{"compound": "(110) cubic ZnO2 surface", "system": "6.9 Å film", "method": "DFT (PBEsol)", "calculated band gap [eV]": 1.43, "lab value": "ZnO2 (Pa-3): band gap = 4.6 eV (nanostructure, optical absorption)"}
{"compound": "Mn4AlC2As", "space_group": "#187", "method": "MACE-MPA-0 (machine-learned potential)", "frequency of the lowest Γ-point optical mode (negative values denote imaginary frequencies) [cm⁻¹]": 58.71}
{"compound": "Pb4Sn4Se2TeS5", "space_group": "#71", "method": "DFT (PBEsol)", "remark": "doubtful: the cell and its end members may not have kept one structure", "energy of mixing ΔE_mix (reference states: Pb2Sn2SeTe3 and Pb2Sn2SeS3, both in space group Cmmm) [meV/atom]": 21.67}
{"compound": "La6As2SbBi3", "space_group": "#2", "method": "hybrid DFT (HSE06)", "DOS near E_F (about ±0.4 eV) [states/eV per atom]": 0.104}
{"compound": "lithium molybdenum oxide (Li4MoO5)", "space_group": "#2", "system": "point defect P_O (site 2 of 5), 1 in 20", "method": "r2SCAN+D3(BJ)-ATM", "substitution energy [eV]": 7.16}
{"compound": "AmP", "space_group": "Fm-3m", "system": "(110) surface, 11.9 Å film", "method": "HISS", "DOS near E_F (about ±0.2 eV) [states/eV per atom]": 0.117, "spin polarization P close to the Fermi level [%]": 99.46, "maximum spin magnetic moment on a single atom [Bohr magnetons]": 5.857}
{"compound": "cesium rubidium lanthanum oxide (CsRbLa2O4)", "space_group": "#187", "system": "(11-20) facet, 5.6 Å film", "method": "hybrid DFT (HSE06)", "calculated band gap [eV]": 2.23}
{"compound": "(010) YHOS surface", "space_group": "#11", "system": "3.9 Å film", "method": "DFT (LDA)", "remark": "doubtful: it includes the strain energy of another functional's geometry", "surface energy [J m-2]": 0.81}
{"compound": "Y-Ag-Zn compound Y3AgZn2", "space_group": "#123", "system": "(101) facet, 10.1 Å film", "method": "r2SCAN+D3(BJ)-ATM", "surface energy [J m-2]": 1.54}
{"compound": "In5GaAs2Sb4", "space_group": "#8", "system": "point defect Sn_In (site 2 of 5), 1 in 15", "method": "DFT (r2SCAN)", "remark": "doubtful", "substitution energy [eV]": 0.91}
{"compound": "Rb-Zn-Pb-Sn compound Rb4Zn2PbSn", "space_group": "#38", "method": "DFT (PBEsol)", "Θ_D (elastic) [K]": 119.5}
{"compound": "Al3GaSb3As", "space_group": "#160", "method": "PET-MAD-S 1.6 (machine-learned potential)", "bulk modulus B [GPa]": 54}
{"compound": "magnesium yttrium copper phosphide (MgYCuP2)", "space_group": "#156", "method": "WC", "calculated direct gap E_g,dir [eV]": 1.224}
{"compound": "V2Pd3", "space_group": "I4/mmm", "system": "Co substituting for Pd (next to 4 Pd and 8 V), 1 in 15", "method": "r2SCAN+rVV10", "DOS near E_F (about ±0.4 eV) [states/eV per atom]": 0.906}
{"compound": "rosiaite-type PbSb2O6", "method": "optB88-vdW", "formation energy [eV per atom]": -1.42}
{"compound": "lanthanum platinum phosphide (La2Pt8P)", "space_group": "#8", "system": "neutral point defect V_Pt (site 1 of 5), 33-atom cell, from the pure elements", "method": "PET-OMat-S (machine-learned potential)", "ΔE_f [eV]": 1.34}
{"compound": "Hf-Pt-Ga-Bi compound Hf2Pt2GaBi", "space_group": "#122", "method": "r2SCAN+D3(BJ)-ATM", "formation energy [eV per atom]": -0.92}
{"compound": "Sr-Zn-Sn compound Sr3Zn2Sn2", "space_group": "#71", "system": "neutral point defect Sn_i, 35-atom cell, from the pure elements", "method": "DFT (r2SCAN)", "ΔE_f [eV]": 0.39}
{"compound": "Sn5GeSi6N16", "space_group": "#1", "method": "DFT (PBEsol)", "volume per atom [A^3/atom]": 13.0}
{"compound": "Re-Pt-Fe compound RePtFe2", "space_group": "#12", "method": "PBEsol+DMFT", "remark": "not the ground state", "maximum PM-phase persistent d-shell moment [Bohr magnetons]": 0.603, "maximum short-time (τ = 0) d-shell moment [Bohr magnetons]": 1.921, "quasiparticle mass renormalisation": 1.590}
{"compound": "cesium mercury fluoride (Cs2HgF5)", "space_group": "#123", "system": "point defect Zn_Hg, 1 in 4", "method": "hybrid DFT (HSE06)", "DOS near E_F (about ±0.4 eV) [states/eV per atom]": 0.270}
{"compound": "LaHfRh2", "space_group": "P4/mmm", "system": "(110) surface, 4.6 Å film", "method": "HSEsol", "remark": "doubtful: it includes the strain energy of another functional's geometry", "surface energy [J m-2]": 1.21}
{"compound": "barium silver germanide (Ba4AgGe)", "space_group": "#15", "system": "(001) facet, 12.3 Å film", "method": "HISS", "work function [eV]": 2.27}
{"compound": "(100) Cd3Zn2S3Se2 surface", "space_group": "#44", "system": "8.1 Å film", "method": "DFT (LDA)", "ionization energy [eV]": 5.83}